Computed values

Q: What does DFT (PBEsol) give for ordered In0.5Ga0.5As in P3m1 (biaxially strained by +0.75% in the (11-20) plane) (remark: without LO-TO splitting)?
A: The top zone-centre optical mode is 245 cm^-1.

Task: estimate the DFT (r2SCAN) result for Ge3Si5 in Cmm2 (+0.8% uniaxial strain along [010]) (remark: without LO-TO splitting).
Answer: top zone-centre optical mode 491 cm^-1

Task: estimate the PET-OMAD-S (machine-learned potential) result for ordered Ge0.5Sn2.5N4 in F-43m (remark: without LO-TO splitting).
Answer: top zone-centre optical mode 759 cm^-1

Q: What does PET-OMat-S (machine-learned potential) give for Sn3CGe2 in I-4m2 (remark: without LO-TO splitting)?
A: The top zone-centre optical mode is 420 cm^-1.

Experiment gives unstrained WSe2 (P63/mmc) a highest zone-centre phonon of 310 cm⁻¹ (resonant Raman scattering).
Q: What does PET-OMat-S+D3(BJ) (machine-learned potential) give for 2H-WSe2 (-3.6% biaxial strain in (0001), no Poisson relaxation) (remark: without LO-TO splitting)?
A: The top zone-centre optical mode is 315 cm^-1.

Task: estimate the PBE+D3(BJ) result for GaAlSeS in P3m1 (biaxially strained by +2.4% in the (0001) plane) (remark: without LO-TO splitting).
Answer: top zone-centre optical mode 461 cm^-1

Task: estimate the r2SCAN+D3(BJ)-ATM result for LaScAl2O6 in P4/mmm (remark: without LO-TO splitting).
Answer: top zone-centre optical mode 909 cm^-1

Q: What does DFT (PBE) give for ordered Al0.5In0.5 in P4/mmm (+3% strain applied along the [001] axis) (remark: without LO-TO splitting)?
A: The top zone-centre optical mode is 191 cm^-1.

In experiments on unstrained ZnS (F-43m), the highest zone-centre phonon is 276.9 cm⁻¹ (inelastic neutron scattering at room temperature).
Task: estimate the DFT (PBE) result for 8H-ZnS in P63mc (+1.5% uniaxial strain along [0001]) (remark: without LO-TO splitting).
Answer: top zone-centre optical mode 321 cm^-1

Task: estimate the DFT (LDA) result for ordered PbS0.25Se0.75 in Pmm2 (remark: doubtful; without LO-TO splitting).
Answer: top zone-centre optical mode 174 cm^-1

Q: What does DFT (PBE) give for Na3Cl2Br in Immm (remark: without LO-TO splitting)?
A: The top zone-centre optical mode is 177 cm^-1.

As measured, unstrained BN (hexagonal, AA' stacking, P63/mmc) has a highest zone-centre phonon of 1367 cm⁻¹ (infrared spectroscopy).
Task: estimate the DFT (LDA) result for h-BN (+1.5% biaxial strain in (0001), no Poisson relaxation) (remark: without LO-TO splitting).
Answer: top zone-centre optical mode 1313 cm^-1

Q: What does PBE+D3(BJ) give for WCrS2Se2 in P3m1 (biaxially strained by -3% in the (0001) plane) (remark: without LO-TO splitting)?
A: The top zone-centre optical mode is 480 cm^-1.

Q: What does DFT (PBEsol) give for Ca2NiWO6 in Fm-3m (remark: without LO-TO splitting)?
A: The top zone-centre optical mode is 887 cm^-1.

Q: What does DFT (PBEsol) give for Rb2PtH6 in Fm-3m (remark: without LO-TO splitting)?
A: The top zone-centre optical mode is 2105 cm^-1.

Q: What does MACE-MPA-0 (machine-learned potential) give for AgCuTl2S4 in I-4 (remark: without LO-TO splitting)?
A: The top zone-centre optical mode is 264 cm^-1.